Calculated properties

Calculations on O'3-sodium nickel dioxide (space group C2/m) with DFT (r2SCAN) yield an enthalpy of formation of -1.40 eV atom⁻¹.

Calculations on ordered AlOBr<sub>0.5</sub>Cl<sub>0.5</sub> (space group Pmm2) with r²SCAN+rVV10 yield a shear modulus of 37 GPa and an elastic modulus (E) of 91 GPa.

Calculations on KSi<sub>2</sub>BS<sub>6</sub> (space group P1) with DFT (r2SCAN) yield an enthalpy of formation of -0.87 eV atom⁻¹.

Calculations on Ta<sub>6</sub>FeNi<sub>2</sub> intermetallic (space group I4/mcm) with DFT (r2SCAN) yield a V/N of 15.4 Å3/atom.

With the RPA on the volume (on PBEsol's orbitals), we obtain for francium palladium bromide (Fr<sub>2</sub>PdBr<sub>4</sub>) (space group P4/mmm) a V<sub>0</sub> (RPA) of 42.94 Å3/atom.

Calculations on titanium nickel antimonide (Ti<sub>7</sub>Ni<sub>2</sub>Sb<sub>8</sub>) (space group Cm) with DFT (r2SCAN) yield a D<sub>calc</sub> of 6.74 g/cm3, an atomization energy per atom of 4.15 eV atom⁻¹ and a DOS(E<sub>F</sub>) of 0.537 per eV per atom.

Calculations on GdTa2V2C5 (space group R-3m) with DFT (r2SCAN) yield an enthalpy of formation of -0.50 eV atom⁻¹.

Calculations on Na2Fe2Cl9 (space group P-1) with r²SCAN+rVV10 yield a V/N of 26.6 Å3/atom.

Calculations on Ca<sub>2</sub>Ni<sub>3</sub>Zn<sub>14</sub> intermetallic (space group R-3m) with DFT (r2SCAN) yield a D<sub>calc</sub> of 6.87 g/cm3, a formation energy ΔE<sub>cp</sub> relative to the most competing phases of -30 meV atom⁻¹, an atomization energy per atom of 2.32 eV atom⁻¹ and a DOS(E<sub>F</sub>) of 0.40 per eV per atom.

Calculations on Rb(ClO4)Ne (space group F-43m) with DFT (r2SCAN) yield an enthalpy of formation of -0.62 eV atom⁻¹.

Calculations on rubidium silver niobium sulfide (Rb<sub>2</sub>AgNbS<sub>4</sub>) (space group Pccm) with r²SCAN+rVV10 yield a computed minimum vertical gap between the valence and conduction bands of 1.91 eV.

With DFT (r2SCAN), we obtain for Zn<sub>2</sub>WPN<sub>5</sub> (space group Cc) a computed band-gap energy of 2.39 eV.

Experiment gives SrSO4 (celestine, Pnma) a density of 3.96 g/cm³. With DFT (r2SCAN), we obtain for strontium sulphate (SrSO<sub>4</sub>) (space group Cmcm) a D<sub>calc</sub> of 3.50 g/cm3, a formation energy ΔE<sub>cp</sub> relative to the most competing phases of 9 meV atom⁻¹ and an atomization energy per atom of 5.10 eV atom⁻¹.

With DFT (r2SCAN), we obtain for Ce3AlCl3 (space group Pm-3m) an enthalpy of formation of -1.66 eV atom⁻¹.

Calculations on NiCo(SeO<sub>3</sub>)<sub>2</sub> (space group P2<sub>1</sub>/c) with DFT (r2SCAN) yield a total magnetic moment per atom of 0.00 Bohr magnetons per atom.

Calculations on barium praseodymium iron oxide (BaPrFe<sub>2</sub>O<sub>6</sub>) (space group I4/mmm) with DFT (r2SCAN) yield an enthalpy of formation of -2.45 eV atom⁻¹.

With r²SCAN+U, we obtain for magnesium chromium fluoride (MgCrF<sub>6</sub>) (space group R-3) an enthalpy of formation of -3.11 eV atom⁻¹.

Measurements on Ca2CuFeO3S (P-42m) find an ordered moment of 3.78 μB (for Fe, 8 K, neutron powder diffraction). With DFT (r2SCAN), we obtain for Ca<sub>2</sub>CuFeO<sub>3</sub>S (space group P4/nmm) a maximum on-site magnetic moment of 3.60 Bohr magnetons, a magnetization of 0.00 T and an energy of the lowest non-ferromagnetic order relative to the ferromagnetic state of -283 meV per magnetic atom.

With the RPA on formation and cohesion (on PBEsol's orbitals), we obtain for BaInSn (space group P-6m2) (remark: from fcc In and white Sn) a RPA formation energy of -0.62 eV atom⁻¹.

With r²SCAN+U, we obtain for Mg<sub>2</sub>Ni<sub>5</sub>O<sub>4</sub>F<sub>6</sub> (space group R-3m) a D<sub>calc</sub> of 4.77 g/cm3 and a formation energy ΔE<sub>cp</sub> relative to the most competing phases of 70 meV atom⁻¹.

Calculations on VClF (space group I4<sub>1</sub>md) with r²SCAN+U yield a maximum on-site magnetic moment of 2.28 Bohr magnetons, a magnetization of 0.00 T and an energy of the lowest non-ferromagnetic order relative to the ferromagnetic state of -28 meV per magnetic atom.

With r²SCAN+rVV10, we obtain for rubidium chromium telluride (Rb<sub>2</sub>Cr<sub>3</sub>Te<sub>4</sub>) (space group Ibam) a D<sub>calc</sub> of 4.75 g/cm3, a formation energy ΔE<sub>cp</sub> relative to the most competing phases of 87 meV atom⁻¹, an atomization energy per atom of 3.16 eV atom⁻¹ and a DOS(E<sub>F</sub>) of 0.54 per eV per atom.

With hybrid DFT (HSE06), we obtain for lithium calcium iodide (Li<sub>2</sub>CaI<sub>4</sub>) (space group Pmn2<sub>1</sub>) a computed minimum vertical gap between the valence and conduction bands of 4.32 eV.

With r²SCAN+rVV10, we obtain for Li4CuAlSe4 (space group P21/m) an enthalpy of formation of -1.14 eV atom⁻¹.